How well do first-principles methods describe 6R-CaSi2?

Formation energy
- calculated, r2SCAN+rVV10: -0.444 eV/atom
- calculated, revPBE: -0.365 eV/atom
- calculated, DFT (LDA): -0.462 eV/atom
- calculated, LAK: -0.339 eV/atom
- calculated, DFT-PBEsol: -0.424 eV/atom
- calculated, DFT-r2SCAN: -0.431 eV/atom
- calculated, MACE-MPA-0 (machine-learned potential): -0.387 eV/atom
- calculated, SevenNet-0 (machine-learned potential): -0.391 eV/atom
- calculated, vdW-DF: -0.416 eV/atom
- calculated, DFT-PBE: -0.386 eV/atom
- calculated, PET-MAD-S 1.6 (machine-learned potential): -0.418 eV/atom
- calculated, PET-OMat-S (machine-learned potential): -0.374 eV/atom
- lab: -151 kJ/mol, or -0.5217 eV/atom (formation enthalpy)

Resistivity at 300 K
- calculated, DFT-r2SCAN: 26.77 μΩ cm
- lab: 63 μΩ cm (6-layer polytype, single crystal, 295 K)

Density
- calculated, DFT-PBE: 2.425 g/cm³
- calculated, DFT-r2SCAN: 2.44 g/cm³
- calculated, r2SCAN+rVV10: 2.46 g/cm³
- calculated, DFT-PBEsol: 2.499 g/cm³
- lab: 2.5 g/cm³ (C12)

Band gap
- calculated, r2SCAN-L: 0.00 eV
- calculated, PBE+D3: 0.00 eV
- calculated, DFT-PBEsol: 0.00 eV
- calculated, RPBE: 0.00 eV
- calculated, PBE+D3(BJ): 0.00 eV
- calculated, LAK: 0.00 eV
- calculated, revPBE: 0.00 eV
- calculated, PW91: 0.00 eV
- calculated, DFT (LDA): 0.00 eV
- calculated, DFT-HSE06: 0.00 eV
- calculated, DFT-PBE: 0.00 eV
- calculated, TPSS: 0.00 eV
- calculated, r2SCAN+D4: 0.00 eV
- calculated, DFT-r2SCAN: 0.00 eV
- lab: 0 eV (6-layer polytype, metallic, no gap)